Formula, Space group, Case, Theory, Remark, V/N [Å^3/atom], experiment
trigonal Ga2AlN3, P3m1, +1.6% (10-10) biaxial strain, PET-MAD-S 1.6 (machine-learned potential), -, 11.3, -
tetragonal Pb5C3Ge2, I-4m2, at 3 GPa, GGA-PBE, -, 23.1, -
rhombohedral LaYAl2O6, R32, -, LAK, -, 10.8, -
tetragonal ordered Mg0.5Zn0.25Cd0.25O, P-4m2, uniaxial strain ε = +1% along [110], RPBE, -, 13.7, -
tetragonal Zr3GeO8, I-42m, -, MACE-MPA-0+D3(BJ) (machine-learned potential), -, 11.2, volume = 10.91 Å³/atom (diffraction)
MgZnO2, P3m1, +3% biaxial strain in the (0001) plane, vdW-DF-C09, doubtful: it relaxed to a cell whose proportions differ from the given one's by over 8%, 10.9, -
ε-iron monosilicide, -, -1% (111) biaxial strain, r²SCAN, -, 10.5, -
trigonal Se (elemental selenium), P3121, -, AM05, -, 25.8, volume = 26.10 Å³/atom (diffraction)
tetragonal zirconium trialuminide, -, +1.5% (001) biaxial strain, EAM (force field), -, 18.5, unstrained ZrAl3 (I4/mmm): volume = 17.34 Å³/atom (diffraction)
monoclinic TaSbSe5, Pm, at 2 GPa, PET-MAD-S 1.6+D3(BJ) (machine-learned potential), doubtful: it relaxed to a cell whose proportions differ from the given one's by over 8%, 28.1, -
D022 NbAl3, I4/mmm, at 1.5 GPa, GGA-PBE, -, 15.8, -
hexagonal SiSe2 (silicon(IV) selenide), P6222, -, CHGNet 0.3.0 (machine-learned potential), -, 35.1, SiSe2 (Ibam): volume = 28.28 Å³/atom (diffraction)